Formula & Space group & Case & Functional & Remark & Result & measured \\
\hline
Rb4SSe & P4/mmm & - & SevenNet-0 (machine-learned potential) & - & mean atomic volume 42.5 A^3/atom & - \\
Mg3CdSTe3 & R3m & on the lattice of Mg3ZnSTe3 & B3LYP & - & calculated E$_g$ 2.92 eV & - \\
Ti2MoCu & Fm-3m & - & HSE06 & doubtful: it includes the strain energy of another functional's geometry & formation energy from the elements -0.06 eV/atom & - \\
Ge7 Pb1 Y4 & Cm, no. 8 & - & optB88-vdW & doubtful & density of states within about 0.4 eV of the Fermi energy 0.444 states/eV per atom & - \\
alpha-HfNCl & - & - & r2SCAN+D3(BJ) & - & density ρ 6.629 g/cm^3; mean nearest-neighbour distance 2.269 Å; unit-cell parameter a 3.471 Å; unit cell dimension b 4.105 Å; average nearest-neighbor distance at the 4-coordinate Hf site 2.118 Å & - \\
Ag1 Au3 & Pmm2, no. 25 & pressurized to 4.5 GPa & PBEsol & - & mean atomic volume 16.5 A^3/atom & - \\
Ag1 Al4 La1 S8 & R3m, no. 160 & - & r2SCAN & - & lowest zone-centre optic mode frequency (negative when imaginary) 31.94 cm^-1 & - \\
Mo1 Ta1 Ti1 W1 & Pm, no. 6 & - & r2SCAN & - & density of states within about 0.2 eV of the Fermi energy 0.954 states/eV per atom; mean carrier speed at the Fermi energy 4.124 10⁵ m/s; unscreened plasma energy averaged over polarisation directions 6.009 eV; ρ × λ (directional average) 7.125 10⁻¹⁶ Ω m² & - \\
Ag1 Cu1 Sn1 & Pmc2$_1$, no. 26 & - & PET-OMat-S (machine-learned potential) & - & highest Γ-point phonon frequency of the simulation cell 191.3 cm^-1 & - \\
Ga1 In1 V10 & C2/m, no. 12 & - & PBEsol & - & density of states within about 0.4 eV of the Fermi energy 0.979 states/eV per atom; modulus of rigidity (Hill average) 71.35 GPa; aggregate Young's modulus Y (VRH) 188.9 GPa; highest Γ-point phonon frequency of the simulation cell 334.6 cm^-1; energy relative to the composition-weighted average of V$_5$In and V$_5$Ga in their Cmmm forms 9.664 meV per atom; ν$_H$ 0.324 & - \\
Cd3 Mg1 O4 & I4/mmm, no. 139 & - & PBEsol+D3(BJ) & - & density of states within about 0.2 eV of the Fermi energy 0.101 states/eV per atom & - \\
PdGa & Pm-3m & - & WC & - & mean atomic volume 14.5 A^3/atom & PdGa (P213): volume 14.68 Å³/atom (295 K, diffraction) \\
B1 Nb1 Se1 & R$\bar{3}$m, no. 166 & - & rVV10 & - & mean atomic volume 15.5 A^3/atom & - \\
antifluorite Mg$_2$Si & - & pressurized to 3 GPa & PET-MAD-S 1.6 (machine-learned potential) & - & mean atomic volume 20.2 A^3/atom & Mg2Si (Fm-3m) at ambient pressure: volume 21.34 Å³/atom (diffraction) \\
In2 Pd1 & Fm$\bar{3}$m, no. 225 & - & r2SCAN & - & mean atomic volume 21.9 A^3/atom & - \\
Co3 Cr1 & Pm$\bar{3}$m, no. 221 & in the CrPd$_3$ lattice & WC & - & net magnetization 1.08 μB per atom & - \\
Ga2 Mg2 S5 & P$\bar{3}$m1, no. 164 & - & HSE06+D3 & - & calculated smallest direct gap 2.442 eV & - \\
W4Nb3 & R-3m & on the lattice of Ta4Nb3 & r2SCAN & - & density of states within about 0.2 eV of the Fermi energy 0.563 states/eV per atom & - \\
B6 Ta1 W2 & R$\bar{3}$m, no. 166 & uniaxial strain ∥ [11$\bar{2}$0]: -1% & WC & - & density of states within about 0.2 eV of the Fermi energy 0.304 states/eV per atom & - \\
KGeO6I & P312 & +2.4% uniaxial strain along [1-100], other dimensions held & PBEsol & without LO-TO splitting & ω$_{max}$(Γ) 681 cm^-1 & - \\
Ir6 W1 Zr1 & P4/mmm, no. 123 & in the TaWIr$_6$ lattice & WC & - & density of states within about 0.2 eV of the Fermi energy 0.382 states/eV per atom & - \\
ScAlO3 & R-3c & - & PBEsol & - & lowest zone-centre optic mode frequency (negative when imaginary) -204.2 cm^-1; average electronic part of the relative permittivity 4.603; mean long-wavelength refractive index 2.145; birefringence n$_∥$ − n$_⊥$ relative to the optic axis -0.088 & - \\
Ga2 La1 Zr2 & Fmmm, no. 69 & - & HSE06 & - & density of states within about 0.4 eV of the Fermi energy 0.898 states/eV per atom & - \\
ilmenite TiNiO$_3$ & - & - & WC & not the ground state & net magnetization 0.40 μB per atom & saturation moment per atom 0.446 μB (in a saturating field, 1.5 K, pulsed-field magnetisation) \\
Mg1 Pb2 S4 Sn1 & P2/m, no. 10 & - & HSE06 & - & mean atomic volume 23.9 A^3/atom & - \\
Hf2 Pt1 S8 Sn1 & P3m1, no. 156 & - & r2SCAN+rVV10 & - & formation energy from the elements -1.22 eV/atom & - \\
Ge2 O8 Si1 Sn1 & C2/m, no. 12 & - & PBEsol & - & static dielectric constant κ 15.2 & - \\
Al5 Nb1 Rh4 & P4/mmm, no. 123 & - & LDA & - & formation energy from the elements -0.94 eV/atom & - \\
Sr4CdS5 & I4/mmm & - & WC & - & average electron effective mass 0.31 mₑ & - \\
N2 Sc3 & P$\bar{3}$m1, no. 164 & - & LDA & - & formation energy from the elements -1.92 eV/atom & - \\
Ru1 W1 & Pmma, no. 51 & - & r2SCAN & - & density ρ 16.07 g/cm^3; mean nearest-neighbour distance 2.680 Å; unit-cell parameter a 4.401 Å; unit cell dimension b 2.828 Å; lattice constant c 4.731 Å; average nearest-neighbor distance at the 12-coordinate Ru site 2.755 Å & - \\
Co5 W1 & P$\bar{6}$2m, no. 189 & in the CuCo$_5$ lattice & EAM (force field) & without LO-TO splitting & ω$_{max}$(Γ) 336 cm^-1 & - \\